Simulation summary

[DFT (PBEsol)] MnP-type platinum monogermanide (space group Pnma): energy of formation = -0.51 eV per atom [measured: formation enthalpy = -91 kJ/mol (by direct synthesis calorimetry)]
[DFT (PBE)] intermetallic AgCu₂Sn (space group Pmm2), Zn substituting for Sn (site 2 of 2), 25% Zn: density of states within about 0.4 eV of the Fermi level = 0.283 states/eV per atom